Calculated properties

Task: estimate the HSE06 result for Au1 Pd1 Sn1 in I4mm.
Answer: V/N 18.1 Å³ per atom

Q: What does HSE06 give for CuGaSe2 in P-4m2?
A: The V/N is 22.1 Å³ per atom.
Experiment gives CuGaSe2 (I-42d) a volume of 21.76 Å³/atom (293 K, diffraction).

Task: estimate the HSE06 result for Br2 Cl4 Cs2 Ge1 in I4/mmm.
Answer: V/N 33.8 Å³ per atom

Task: estimate the LDA result for Pt1 S1 Se3 Ti1 in Pm (+1.5% (100) biaxial strain, out-of-plane dimension fixed).
Answer: density of states within about 0.2 eV of the Fermi energy 0.086 states/eV per atom

Q: What does HSE06 give for Br2 Cl1 In2 K1 in I4/mmm?
A: The softest optical mode frequency at q = 0 (negative if unstable) is 16.77 cm-1.

Q: What does HSE06 give for Ge1 Hf1 N4 Sn2 in Cm (ε_[010] = +2%, uniaxial)?
A: The computed energy band gap is 1.88 eV.

Q: What does r2SCAN give for ordered Hf<sub>0.5</sub>Zr<sub>0.5</sub>Ag in P4mm?
A: The basal-plane ρ<sub>e</sub>-ph at 300 K is 15.58 micro-ohm cm, the c-axis ρ<sub>e</sub>-ph at 300 K is 20.07 micro-ohm cm, the electron-phonon coupling constant λ is 0.272 and the electronic mean free path at T = 300 K is 8.439 nm.

Q: What does TM give for Al4 Ni1 Sn1 in P4/mmm?
A: The V/N is 18.0 Å³ per atom.